Simulation summary

BaSrY2S5 (C2/m, No. 12) | r2SCAN | ρ 3.87 g/cm³ | energy relative to the most stable decomposition products 77 meV per atom | E_coh 5.39 eV/atom
CoSi2Bi (P-3m1, No. 164) | r²SCAN+rVV10 | net magnetic moment μ 0.00 μ_B/atom
Ca6GaGeN2 (Fm-3m, No. 225) | PBEsol | volume per atom 21.9 Å^3/atom
Ag2Ge2RuS5 (Cc) | r²SCAN+rVV10 | volume per atom 19.3 Å^3/atom
FeV2O4 (Fd-3m, No. 227) | r²SCAN+U+rVV10 | calculated E_g (direct) 1.09 eV
Al2V2O7 (P-1, No. 2) | r2SCAN | ρ 4.32 g/cm³ | energy relative to the most stable decomposition products 55 meV per atom | E_coh 6.20 eV/atom
Ag2TiSnO6 (P-1, No. 2) | r²SCAN+rVV10 | volume per atom 12.3 Å^3/atom
inverse perovskite Ba3SiO | HSE06 | calculated bandgap 0.60 eV [experiment: band gap = 0.62 eV (orthorhombic inverse perovskite, ceramic, 300 K, diffuse reflectance)]
Be2CON2 (P6_3cm, No. 185) | PET-MAD, harmonic, on a structure that the potential relaxed and DFT didn't | MLIP-predicted lowest ω_opt(Γ) (< 0 if imaginary) 95 1/cm | MLIP highest zone-center phonon frequency without the non-analytical correction 1591 1/cm | lowest phonon frequency at cell-doubling wavevectors from a machine-learning potential (negative if imaginary) 72 1/cm | largest imaginary phonon frequency from a machine-learning potential (given as negative, 0 if none) 0 1/cm | highest phonon wavenumber calculated with a machine-learning force field 1622 1/cm | average phonon frequency from a machine-learning interatomic potential 732 1/cm
Ta3N2 (Pmn2_1, No. 31) | r2SCAN | net magnetic moment μ 0.00 μ_B/atom
HfNbCu2 (R3m, No. 160) | r2SCAN | ρ 10.68 g/cm³ | energy relative to the most stable decomposition products 72 meV per atom | E_coh 5.21 eV/atom | electronic density of states at the Fermi level N(E_F) 0.91 per eV per atom
Fe4N (Cmce) | r2SCAN | incompressibility 193 GPa [experiment: Fe4N (Pm-3m): bulk modulus = 155 GPa (high-pressure X-ray diffraction at room temperature)]